| crystal | space group | system | measured | functional | remark | result |
|---|---|---|---|---|---|---|
| Ba2SrV2O8 | R-3m | - | - | r²SCAN+D3(BJ) | doubtful: it includes the strain energy of another functional's geometry | E_form -3.15 eV/atom |
| C49-titanium disilicide | - | -1% biaxial strain in the (100) plane | unstrained TiSi2 (Fddd): volume = 14.14 Å³/atom (diffraction) | DFT-r2SCAN | - | atomic volume 14.0 Å^3/atom |
| RbAlPH | P6_3mc | +3% biaxial strain in the (0001) plane | - | DFT-PBEsol | - | atomic volume 22.2 Å^3/atom |
| CaMg2Sb2 | P-3m1 | at 4 GPa | - | PET-OMAD-S (machine-learned potential) | - | compression modulus 57 GPa |
| VNb2W3 | P4/mmm | - | - | DFT-r2SCAN | - | mean density of states in a window of roughly ±0.2 eV centred on E_F 0.720 states/eV per atom |
| Au2In | Cmc2_1 | - | - | DFT-r2SCAN | - | volumetric mass density 14.03 g/cc; mean nearest-neighbour (NN) spacing 2.800 Å; a-axis lattice constant 3.723 Å; lattice parameter b 9.442 Å; c-axis length 6.851 Å; mean In-site bond distance (CN = 11) 3.073 Å |
| Ti2NbAl9 | Fmmm | - | - | HSEsol | - | mean density of states in a window of roughly ±0.4 eV centred on E_F 0.265 states/eV per atom; Hill-averaged shear modulus G_H 108.4 GPa; VRH-averaged elastic modulus E 253.1 GPa; highest zone-center phonon frequency of the computed cell 390.9 cm⁻¹; enthalpy of mixing ΔH_mix from the I4/mmm end members TiAl3 and NbAl3 0.874 meV per atom; ν_VRH 0.167 |
| SrCaLi2Sn2 | P-3m1 | - | - | PET-OMAD-S (machine-learned potential) | - | E_form -0.56 eV/atom |